DFT results

| crystal | space group | system | theory | remark | volume per atom [Å³/atom] | expt. |
|---|---|---|---|---|---|---|
| orthorhombic AgLaSe₃Sr | No. 63 | - | r2SCAN+D3(BJ)-ATM | - | 27.3 | - |
| trigonal LaO₆PbSb | No. 149 | - | PBEsol | - | 14.8 | - |
| SrCoCu2O4 | P4/mmm | - | SevenNet-l3i5 (machine-learned potential) | - | 13.7 | - |
| tetragonal AgBeCuGeS₄ | No. 82 | - | SG4 | - | 17.9 | - |
| Zr6AlGa2C3 | C2/m | - | PBEsol | - | 16.6 | - |
| orthorhombic B₅N₃P₂ | No. 44 | - | PBEsol+SOC | - | 7.9 | - |
| HgI2Br | P1 | - | HSE06+D3 | - | 41.7 | - |
| tetragonal CGe₄Sn | No. 119 | ε_biax = +1.5% in the (001) plane | PET-OMAD-S (machine-learned potential) | - | 20.6 | - |
| orthorhombic O₃PtSr | No. 63 | - | r²SCAN | - | 12.5 | - |
| orthorhombic BaSe₆Sn₂Sr | No. 38 | - | LDA | - | 26.1 | - |
| L12 AlPt₃ | - | - | r2SCAN-L | - | 15.0 | - |
| Zn2SSe | R3m | +1% biaxial strain in the (0001) plane | optB88-vdW | - | 22.4 | - |
| cubic Co₄NiTa | No. 216 | - | PBEsol | - | 11.4 | - |
| L12 TiCo3 | Pm-3m | -1.2% biaxial strain in the (110) plane | PET-OMat-S (machine-learned potential) | - | 11.2 | unstrained TiCo3 (Pm-3m): volume = 11.80 Å³/atom (diffraction) |
| orthorhombic O₄SiSr₂ | No. 70 | - | MS0 | - | 15.3 | - |
| rhombohedral HfPtS₂ | No. 166 | - | LDA | - | 18.5 | - |
| tetragonal H₆Mg₂Sr | No. 123 | at a pressure of 12 GPa | MS2 | - | 10.4 | - |
| HgAsP | P3m1 | - | LDA | doubtful: it relaxed to a cell whose proportions differ from the given one's by over 8% | 22.0 | - |
| chalcostibite CuSbS2 | Pnma | -0.8% uniaxial strain along [010] | MACE-MPA-0 (machine-learned potential) | - | 21.3 | unstrained CuSbS2 (Pnma): volume = 20.70 Å³/atom (diffraction) |
| AgCuZnGeTe4 | I-4 | -1.5% biaxial strain in the (001) plane | PBEsol | - | 27.8 | - |
| cubic CuRhSnTi | No. 216 | - | SCAN | - | 15.2 | - |
| Mg5S4Te | I-4m2 | - | mBEEF | - | 24.5 | - |
| monoclinic BrClH₂K₄ | No. 10 | at a pressure of 4 GPa | r²SCAN | - | 23.6 | - |
| tetragonal HfSc₂Zn | No. 123 | - | r²SCAN | - | 20.9 | - |
| hexagonal PbZr₃ | No. 194 | - | HSE06 | - | 22.7 | - |
| orthorhombic AgNbTiW | No. 47 | - | r²SCAN | - | 16.7 | - |
| Lu2PdAl6 | P-3m1 | - | optB88-vdW | doubtful: the cell isn't fully relaxed | 18.5 | - |
| rhombohedral InN₂Sc | No. 166 | at a pressure of 4 GPa | PBEsol | - | 11.6 | - |
| orthorhombic As₅GaIn₄ | No. 44 | - | r²SCAN | - | 27.3 | - |
| Ag4RhCu | I422 | - | MACE-MPA-0 (machine-learned potential) | - | 17.3 | - |
| Y5Co4Cu | P4/mmm | - | r²SCAN | - | 19.7 | - |
| rhombohedral Cd₂Fe₃Si | No. 166 | - | r²SCAN | - | 14.7 | - |